First-principles data

Formula; Space group; Case; expt.; Theory; Remark; Result
Fe6H; P4/nmm; double counting: fixed, kelvin: 600; -; r²SCAN+DMFT at 600 K with a fixed double counting, paramagnetic; -; paramagnet's gap by DMFT 0.0 eV
BaCoTe3; Pbcm; -; -; DFT-r2SCAN; -; volume 35.6 Å³ per atom
LiBiSe2; R-3m; -; -; r²SCAN+rVV10; -; energy of formation -0.83 eV per atom
ZnMnO2; Pca2_1; -; -; r²SCAN+U; -; bulk modulus 134 GPa
NaCa2Se; R-3m; -; -; DFT-r2SCAN; -; net moment 0.03 μB per atom
IrWO5; P2_1/c; -; -; r²SCAN+rVV10; the magnetic order is undecided; net moment 0.14 μB per atom
In4WO5; P2_1; -; -; DFT-r2SCAN; -; "density 7.44 g/cm³; energy above competing phases 45 meV/atom; cohesive energy 4.69 eV/atom; states at Fermi level 0.09 per eV per atom"
alpha-tellurium(IV) oxide; -; -; formation enthalpy -322.7 kJ/mol (298.15 K); r²SCAN+D4; -; energy of formation -1.10 eV per atom
C12H8N4S2; P2_1/c; -; -; G0W0 from r²SCAN; -; computed excess of the least direct gap over the band gap by G0W0, before the exciton 0.19 eV
BiP2O6F; P-1; -; -; r²SCAN+rVV10; -; volume 13.8 Å³ per atom
Ba2CoFe2O7; P-421m; -; -; r²SCAN+U; -; energy of formation -2.02 eV per atom
α-NiMoO4; C2/m; -; band gap 2.2 eV; r²SCAN+DMFT at 600 K, paramagnetic; -; "largest instantaneous local moment along one axis by DMFT 1.89 μB; paramagnet's largest lasting local moment along one axis by DMFT 1.84 μB; gap of the paramagnet by DMFT 3.3 eV"
MgB4O6F2; P4_12_12; -; -; DFT-HSE06; -; computed band gap 8.44 eV
InRuO3; Pnma; -; -; r²SCAN+rVV10; -; energy of formation -1.36 eV per atom
(001) Ta3W surface; Immm; -; -; DFT-r2SCAN; -; surface energy 2.89 J/m²
Cu2MgO4; Fd-3m; -; -; r²SCAN+U; -; "largest atomic moment 1.02 μB; magnetisation 0.65 T; lead of parallel spins over the best other order 13 meV per magnetic atom"
Mn2Ni2SiAs; Pmc21; -; -; DFT-r2SCAN; -; bulk modulus 135 GPa
In2AlTe3; C2/m; -; -; DFT-HSE06; -; computed band gap 1.47 eV
Sr3WCr2MnCu2; Cmcm; -; -; DFT-r2SCAN; -; "largest atomic moment 3.95 μB; magnetisation 0.00 T; size of the spin polarisation at Fermi level 0.00 %"
La3Sc2AlO9; C2/c; -; -; DFT-HSE06; -; computed band gap 5.57 eV
V12Al3C8; P63/mcm; -; -; DFT-r2SCAN; -; bulk modulus 212 GPa
Mg2Zn2SiN4; Pca2_1; -; -; DFT-r2SCAN; -; energy of formation -0.75 eV per atom
gallium monoselenide (GaSe); Pbca; -; -; G0W0 from r²SCAN; -; computed excess of the least direct gap over the band gap by G0W0, before the exciton 0.15 eV
MoMn; Fd-3m; -; -; DFT-PBEsol; -; bulk modulus 234 GPa